* Ni2Fe (I4/mmm, tetragonal): DFT (LDA) calculated electronic band gap 0.0 eV
* InSc3YN5(010) (Imm2, orthorhombic), film 4.6 angstroms in thickness: DFT (PBE) calculated electronic band gap 1.1 eV
* TaWMo2 (Fm-3m): r2SCAN+SOC calculated electronic band gap 0.0 eV
* 3R-MoS2 (R3m, rhombohedral), atomically thin sheet, 5-layer stack: HSE06@PBE calculated electronic band gap 1.3 eV
* L12 PtCo3(111), film 8.3 angstroms in thickness: DFT (PBEsol) calculated electronic band gap 0.0 eV
* PtCoSi2(100) (Pmn2_1, orthorhombic), film 10.3 angstroms in thickness: DFT (PBE) calculated electronic band gap 0.0 eV
* marcasite FeTe2(001), film 3.8 angstroms in thickness: optB88-vdW calculated electronic band gap 0.0 eV; vs measured: bulk FeTe2 (marcasite, Pnnm): band gap 0.92 eV (polycrystal, thermal gap, from data above 600 K)
* AuCu3-type In3Y (Pm-3m, cubic): r2SCAN+rVV10 calculated electronic band gap 0.0 eV; vs measured: band gap 0 eV (a metal, no gap)
* Hf2SrBaO6 (I-42m, tetragonal): DFT (PBE) calculated electronic band gap 3.8 eV
* GaIn4As2Sb3(11-20) (R3m, rhombohedral), film 9.0 angstroms in thickness: revPBE+D3(BJ) calculated electronic band gap 0.7 eV
* V3B2 (P4/mbm): DFT (PBE) calculated electronic band gap 0.0 eV; vs measured: band gap 0 eV (metallic, no gap)
* AuAg, (11-20) film, about 9 Å thick ({110} on the underlying cubic axes), with Zn for the outermost Ag: DFT (LDA) calculated electronic band gap 0.0 eV
* CaF2-type Ga2Pt(110), film 10.5 angstroms in thickness: DFT (PBEsol) calculated electronic band gap 0.0 eV; vs measured: bulk Ga2Pt (CaF2 type, Fm-3m): band gap 0 eV (a metal, no gap)
* PtNiAl3 (P3m1): r2SCAN+rVV10 calculated electronic band gap 0.0 eV
* BiSbSe2Te (R-3m, rhombohedral), atomically thin sheet, 2-layer stack: PBE+D3(BJ) calculated electronic band gap 0.5 eV; vs measured: bulk BiSbSe2Te (tetradymite solid solution, R-3m): band gap 0.3 eV (77 K, scanning tunneling spectroscopy)
* SnZr2GeO8 (I-42m, tetragonal): DFT (r2SCAN) calculated electronic band gap 2.9 eV